DFT results

Formula  Symmetry  System  Method  Remark  Result  lab value
RbNa2As  R-3m  -  SevenNet-0 (machine-learned potential)  doubtful: it relaxed to a cell whose proportions differ from the given one's by over 8%  bulk modulus B 15 GPa  -
TaRuAs  F-43m  +3% biaxial strain in the (111) plane  r2SCAN meta-GGA  -  volume 18 Å^3/atom  -
Ag2CaCl4  C2/m  -  GW (G0W0@r2SCAN)  -  theoretical E_g 4.5 eV  -
Hg2Zn3S2Te3  Imm2  -1% uniaxial strain along [100]  r2SCAN meta-GGA  -  lattice constant a 4.184 angstrom; b 4.264 angstrom; c lattice constant 30.41 angstrom; crystallographic density D_x 6.390 g/cm^3; mean distance to the closest neighbouring atom 2.551 angstrom; shortest center-to-vertex distance in the Te coordination polyhedron 2.614 angstrom  -
Ba2SrSc  P4mm  -  r2SCAN+SOC  -  formation energy per atom 0.2 eV per atom  -
ScTiIr2  Cmmm  on the lattice of ScHfIr2  PBEsol+DMFT  -  long-time d-shell moment in the paramagnet (maximum over sites) 0.144 μB; largest instantaneous d-shell magnetic moment 1.560 μB; quasiparticle mass enhancement factor m*/m_b 1.109  -
CaSnO2  Pmmn  -  BEEF-vdW  -  theoretical E_g 0.8 eV  -
Ag2In2Zr2TeSe5  Pm  -  PET-MAD-S 1.6 (machine-learned potential)  -  bulk modulus B 31 GPa  -
Ti2RhPtSi2  P-6m2  -  DFT (PBEsol)  -  lowest optical phonon frequency at Γ (imaginary shown as negative) 77.71 1/cm  -
Cs2CdSnI6  Fm-3m  -  PET-OMat-S (machine-learned potential)  -  v_L (polycrystal) 2.371 km s⁻¹; polycrystalline transverse sound velocity 1.204 km s⁻¹; elastic Debye temperature θ_D 111.5 K  -
Pt2InZn  Pmmm  -  DFT (PBEsol)  without LO-TO splitting  highest optical phonon frequency at Γ 199 1/cm  -
Ru3Si2  P-3m1  -  r2SCAN meta-GGA  -  ρ × λ parallel to the c axis 7.521 10⁻¹⁶ Ω m²  -
Pb4CdSTe4  R-3m  -1.6% biaxial strain in the (0001) plane  PET-OMAD-S (machine-learned potential)  without LO-TO splitting  highest optical phonon frequency at Γ 182 1/cm  -
Fe5Ir  Cmmm  -  PET-OMat-S (machine-learned potential)  -  lowest optical phonon frequency at Γ (imaginary shown as negative) 137.8 1/cm  -
CsGdO2  P63/mmc  -  RS-DDH  -  highest spin moment of any atom 6.843 μB  -
IrSi2  Pnnm  -  WC  -  theoretical E_g 0.0 eV  -
V6GeAs  Pm-3  -  DFT (PBEsol)  -  crystallographic density D_x 7.301 g/cm^3; mean distance to the closest neighbouring atom 2.387 angstrom; lattice constant a 4.689 angstrom; mean As-site bond distance (CN = 12) 2.613 angstrom  -
PdNi2AgSn2  Cmmm  +2.4% biaxial strain in the (100) plane  DFT (PBEsol)  -  volume 18 Å^3/atom  -
Ba2TiGeO6  Fm-3m  -  r2SCAN meta-GGA  without LO-TO splitting  highest optical phonon frequency at Γ 718 1/cm  -
NaIrF6  R-3  +3% uniaxial strain along [1-100], other dimensions held  r2SCAN meta-GGA  doubtful: the cells may be in different spin or electronic states, so their differences needn't come from the stated change  shortest center-to-vertex distance in the F coordination polyhedron 1.880 angstrom; longest F–neighbour distance in the first coordination sphere 1.905 angstrom  -
PtCl2Br2  P2/m  -  TASK  -  theoretical E_g 0.8 eV  -
zircon-type LuPO4  I41/amd  -  r2SCAN meta-GGA  -  isotropic shear modulus μ (Hill approximation) 78.88 GPa; polycrystalline Young's modulus (Hill) 203.9 GPa; elastic tensor component C11 310.3 GPa; elastic tensor component C12 32.63 GPa; elastic tensor component C13 106.5 GPa; elastic tensor component C33 401.6 GPa  shear modulus 73.3 GPa (Hill average of elastic constants measured by Brillouin scattering), Young's modulus 192.1 GPa (Hill average of elastic constants measured by Brillouin scattering), C11 320 GPa (Brillouin scattering), C12 36 GPa (Brillouin scattering), C13 115 GPa (Brillouin scattering), C33 382 GPa (Brillouin scattering)
MgCd2Zn5Se8  P3m1  -  SCAN0  -  theoretical minimum direct energy gap 2.923 eV  -
Ga2AlBAs4  P3m1  -  r2SCAN meta-GGA  without LO-TO splitting  highest optical phonon frequency at Γ 614 1/cm  -
Ti8Mo2CuNi  I4/mmm  -  PET-OMat-S (machine-learned potential)  without LO-TO splitting  highest optical phonon frequency at Γ 245 1/cm  -
FeRu3Al4  P4/mmm  -  DFT-LDA  doubtful: it includes the strain energy of another functional's geometry  formation energy per atom -0.5 eV per atom  -
LuAsO4  P4/nbm  -  HSE06 hybrid DFT  without LO-TO splitting  highest optical phonon frequency at Γ 835 1/cm  LuAsO4 (I41/amd): highest zone-centre phonon 905 cm⁻¹ (polarised Raman)
Hf4ZnAlN2  P-6m2  -  revTPSS  -  electronic density of states near the Fermi level (within about 0.2 eV) 0.300 states/eV per atom  -
Mo2WSe6  Cm  at 0.5 GPa  GFN1-xTB (tight binding)  doubtful: it relaxed to a cell whose proportions differ from the given one's by over 8%  volume 19 Å^3/atom  -
Ba2CaGeTe4  P2/m  -  DFT-LDA  -  volume 34 Å^3/atom  -
Ca3PBr3  Pm-3m  -1% uniaxial strain along [001]  DFT-LDA  doubtful  mean high-frequency relative permittivity 5.549; n_∞ (orientational average) 2.356  -
K2MgSnS4  I-42m  -  TM  -  formation energy per atom -1.2 eV per atom  -